First-principles data

At the HSE03 level, cubic Ca3AlO [Pm-3m] (-0.5% uniaxial deformation along [110]) shows a lowest q = 0 optical phonon frequency ν_opt (minus sign if imaginary) of 151.7 1/cm. At the rVV10 level, NbW2S4Te2 [Cm] (at 1.5 GPa) shows an atomic volume of 20.9 Å³/atom. According to r2SCAN meta-GGA, cubic CaRuPdIn [F-43m] has a density of states within about 0.2 eV of the Fermi energy of 0.617 states/eV per atom and an average band velocity magnitude at EF of 4.398 10⁵ m/s. According to DFT-LDA, orthorhombic TiRhNiCu [Pmmm] has a formation enthalpy of -0.51 eV per atom. At the BEEF-vdW level, tetragonal trivanadium silicide (V3Si) [P4/mmm] shows an atomic volume of 13.2 Å³/atom. When V3Si (Pm-3n) is measured, the volume is 13.24 Å³/atom (diffraction). At the rev-vdW-DF2 level, rhombohedral ordered Ba0.8Sr0.2Te [R-3m] (+1.2% uniaxial deformation along [0001]) shows a calculated lowest direct bandgap of 2.021 eV. According to r2SCAN meta-GGA, hexagonal Ta4AlC2As [P-6m2] has an intrinsic resistivity at 300 K of 21.4 μΩ-cm. According to optB88-vdW, hexagonal CaZnSn [P6_3/mmc] has an atomic volume of 24.7 Å³/atom. As measured, CaZnSn (P63mc) has a volume of 23.86 Å³/atom (diffraction). According to r2SCAN meta-GGA, tetragonal AgCd2InS4 [I-42m] (in the unit cell of AgZn2InS4) has an avg. NN distance rNN of 2.410 Å and a ⟨d⟩ from the Cd site to its 4 NNs of 2.437 Å. According to rev-vdW-DF2, trigonal Hf3TiSe5Te3 [P3m1] (remark: doubtful: it includes the strain energy of another functional's geometry) has a formation enthalpy of -1.15 eV per atom. At the r2SCAN+D3(BJ) level, HgSe [Pnma] (-2.25% biaxial strain in the (100) plane) shows an a-axis lattice constant of 8.630 Å, a lattice parameter b of 4.069 Å, a c of 6.178 Å, a calculated density of 8.560 g/cm3, an avg. NN distance rNN of 2.552 Å and a shortest Se–X distance (X in the first shell) of 2.552 Å. In experiments on unstrained HgSe (sphalerite, F-43m), the density is 8.25 g/cm³. According to r2SCAN+rVV10+SOC, hexagonal TiMoS2Se2 [P-6m2] has a density of states within about 0.2 eV of the Fermi energy of 0.390 states/eV per atom.